Simulation summary

LDA run on Mg3O8Sb2 (space group R-3m) finished: mean electronic relative permittivity = 3.793, long-wavelength refractive index (mean over directions) = 1.948, birefringence (extraordinary less ordinary index) = 0.098
PBEsol run on SnGeO4 (space group P-421m) finished: volume = 10.8 Å³ per atom
PBEsol run on N4TaW3 (space group Pm) finished: formation energy = -0.35 eV per atom
PBEsol run on AgBa2FO2 (space group R-3m) finished: long-wavelength refractive index (mean over directions) = 1.937, birefringence (extraordinary less ordinary index) = -0.101
HSE06 run on ScCo2Sn (space group Fm-3m), +3% biaxial strain in the (001) plane, other dimensions held (remark: doubtful) finished: energy relative to the unstrained cell = 18.84 meV/atom, mean in-plane stress, positive in tension = 5.734 GPa
PBEsol run on NiSi4Ti (space group R-3m), +1.5% uniaxial strain along [11-20], other dimensions held finished: lowest optical phonon at the zone centre (negative if imaginary) = 146.7 cm⁻¹
PET-OMat-S (machine-learned potential) run on RuZn2Zr3 (space group P4/mmm) finished: elastic constant C44 = 50.49 GPa, Poisson's ratio (Hill average) = 0.346, longitudinal speed of sound in a polycrystal = 4.806 km/s, transverse speed of sound in a polycrystal = 2.332 km/s, elastic Debye temperature = 296.2 K
LDA run on SSe2Sn2Te (space group P3m1) finished: formation energy = -0.28 eV per atom
MN15-L run on Na2LiGaI4 (space group I4/mmm) finished: theoretical smallest direct gap = 2.129 eV
PBEsol run on B6Ni5Pt (space group Cm) (remark: without LO-TO splitting) finished: highest zone-center phonon frequency = 786 cm⁻¹
PET-MAD-S 1.6 (machine-learned potential) run on AuBaSn (space group P63/mmc) finished: formation energy = -0.81 eV per atom
r2SCAN+D3(BJ)-ATM run on lithium hexafluoroarsenate(V) (space group Fm-3m) (remark: without LO-TO splitting) finished: highest zone-center phonon frequency = 709 cm⁻¹ [lab value: LiAsF6 (R-3): highest zone-centre phonon 712 cm⁻¹ (powder, infrared absorption)]
PET-OMat-S (machine-learned potential) run on AsBi2Ga3 (space group P3m1) (remark: metallic, and in good metals electrons carry most of the heat; the lattice part leaves out scattering by electrons, so may be too high) finished: mean lattice thermal conductivity at 300 K = 4.807 W/(m K), lattice thermal conductivity across the c axis at 300 K = 5.064 W/(m K), lattice thermal conductivity along the c axis at 300 K = 4.292 W/(m K), mean lattice thermal conductivity at 300 K with a single isotope of each element = 4.826 W/(m K)
r2SCAN run on AgBa2CuF2Te2 (space group P-4m2), at 3 GPa (remark: without LO-TO splitting) finished: highest zone-center phonon frequency = 260 cm⁻¹
PET-OMat-S (machine-learned potential) run on Al6Cu2NbTi3 (space group R3m) finished: volume = 15.3 Å³ per atom
r2SCAN+D3(BJ) run on HfIn2N2 (space group Pm) finished: bulk modulus = 123 GPa
PBEsol run on AlB2N3 (space group I-4m2), +0.5% biaxial strain in the (001) plane (remark: without LO-TO splitting) finished: highest zone-center phonon frequency = 1097 cm⁻¹
r2SCAN run on Ba4MgS5 (space group R-3m) finished: static dielectric constant = 22.9
PBEsol run on Ge3N8SiSn2 (space group R3m), +1.5% uniaxial strain along [0001] finished: theoretical smallest direct gap = 1.341 eV
r2SCAN+rVV10 run on ordered Si0.4375Ge0.5625 (space group P3m1) finished: theoretical smallest direct gap = 0.572 eV
PBEsol run on Ge2PbSn (space group P3m1) finished: elastic constant C33 = 87.75 GPa, elastic constant C44 = 20.85 GPa, Poisson's ratio (Hill average) = 0.283, longitudinal speed of sound in a polycrystal = 3.466 km/s, transverse speed of sound in a polycrystal = 1.907 km/s, elastic Debye temperature = 203.5 K
rMS-RPBEl run on Cu2Sc3Zn (space group P4/mmm) finished: density of states within about 0.2 eV of the Fermi level = 0.662 states/eV per atom
HSE06 run on ordered RuAl0.75In2.25 (space group P1), -1.2% biaxial strain in the (001) plane (remark: doubtful: the k-points may have missed a band edge, or a crossing of bands) finished: theoretical band gap = 0.18 eV
HSE06 run on lanthanum sulfofluoride (space group P-6m2) finished: theoretical band gap = 2.57 eV [lab value: LaSF (P4/nmm): optical gap 2.8 eV (at an unstated temperature)]